Simulation summary

monoclinic CsRbOsO2F4 (space group Cm) (biaxial ε_∥ = -1.5%, (001) plane) was studied in r²SCAN, where its atomic volume equals 17 Å³ per atom. trigonal CaAg2As2 (space group P-3m1) was studied in GGA-PBEsol, where its atomic volume equals 21 Å³ per atom. Within r²SCAN, tetragonal ordered PtGa0.25Al0.75 (space group P4/mmm) is found to have an atomic volume of 15 Å³ per atom. Within DFT-LDA, cubic WIr3 (space group Pm-3m) is found to have an atomic volume of 14 Å³ per atom. In experiments on WIr3 (P63/mmc), the volume is 14.35 Å³/atom (diffraction). Within rVV10, trigonal HfRuI6 (space group P-31m) is found to have an atomic volume of 36 Å³ per atom. Within r²SCAN, rhombohedral Ba2Ni2In (space group R-3m) (pressure: 2 GPa) is found to have an atomic volume of 30 Å³ per atom. Within GGA-PBEsol, orthorhombic ZrSc (space group Pmma) (SL with (m, n) = (1, 1)) is found to have an atomic volume of 23 Å³ per atom. rhombohedral tungsten disulphide was studied in GFN1-xTB (tight binding) (remark: doubtful: it relaxed to a cell whose proportions differ from the given one's by over 8%), where its atomic volume equals 17 Å³ per atom. Experiment gives it a volume of 17.74 Å³/atom (diffraction). cubic BAs (space group F-43m) was studied in HSE, where its atomic volume equals 14 Å³ per atom. Measurements on BAs (F-43m) find a volume of 13.63 Å³/atom (diffraction). Within DFT-LDA, rock-salt aluminium antimonide is found to have an atomic volume of 23 Å³ per atom. When AlSb (F-43m) is measured, the volume is 28.86 Å³/atom (diffraction). trigonal ordered SnS0.25Se1.75 (space group P3m1) was studied in rVV10, where its atomic volume equals 27 Å³ per atom. Within vdW-DF-cx, trigonal LiBaZnF6 (space group P312) is found to have an atomic volume of 15 Å³ per atom. ScPt2Sn (space group I4/mmm) was studied in rev-vdW-DF2, where its atomic volume equals 18 Å³ per atom. In experiments on ScPt2Sn (Fm-3m), the volume is 17.28 Å³/atom (diffraction). Within r²SCAN, BiSbS3 (space group P21/m) is found to have an atomic volume of 26 Å³ per atom. Zr4Ta4SiGe3 (space group Amm2) was studied in GGA-PBEsol (remark: doubtful: it relaxed to a cell whose proportions differ from the given one's by over 8%), where its atomic volume equals 18 Å³ per atom. Within MS1, orthorhombic RuPtO4 (space group Cmmm) (biaxial ε_∥ = -1.2%, (001) plane) is found to have an atomic volume of 11 Å³ per atom. hexagonal TiReSi (space group P-62m) was studied in TPSS, where its atomic volume equals 14 Å³ per atom. rhombohedral ordered Ge0.7Si0.3 (space group R3m) (biaxial ε_∥ = +2.4%, (11-20) plane) was studied in GFN1-xTB (tight binding), where its atomic volume equals 24 Å³ per atom. Within HSE, Sc4As3Se (space group Pm-3m) is found to have an atomic volume of 20 Å³ per atom. trigonal Ga3P2As (space group P3m1) was studied in GGA-PBEsol, where its atomic volume equals 21 Å³ per atom. Within r²SCAN-L, rhombohedral MgS (magnesium sulphide) (space group R3m) is found to have an atomic volume of 22 Å³ per atom. In the lab, MgS (Fm-3m) shows a volume of 17.61 Å³/atom (diffraction). Within HSE, ZrPdAg2 (space group I4/mmm) is found to have an atomic volume of 18 Å³ per atom. monoclinic K3HfZr2Te6 (space group Cm) was studied in r²SCAN, where its atomic volume equals 32 Å³ per atom. Within GGA-PBEsol, monoclinic Rb2I2BrCl (space group Cm) is found to have an atomic volume of 42 Å³ per atom. Within GGA-PBEsol, trigonal NiAu2AgIn (space group P3m1) is found to have an atomic volume of 18 Å³ per atom. Within MS1, IrCuAl2 (space group Fm-3m) is found to have an atomic volume of 13 Å³ per atom. CdHgS2 (space group Pmc21) was studied in r²SCAN, where its atomic volume equals 26 Å³ per atom. tetragonal TiIr2Ga (space group I4/mmm) was studied in PET-OMat-S (machine-learned potential), where its atomic volume equals 15 Å³ per atom. Within AM05, cubic Cs3SO4H (space group P-43m) is found to have an atomic volume of 24 Å³ per atom. monoclinic Li2YSbTe3Se (space group Pm) was studied in GGA-PBEsol, where its atomic volume equals 26 Å³ per atom. Within r²SCAN, orthorhombic In2Al2N3As (space group Cmm2) is found to have an atomic volume of 15 Å³ per atom. tetragonal PtCu (space group P4/mmm) was studied in HSE, where its atomic volume equals 14 Å³ per atom.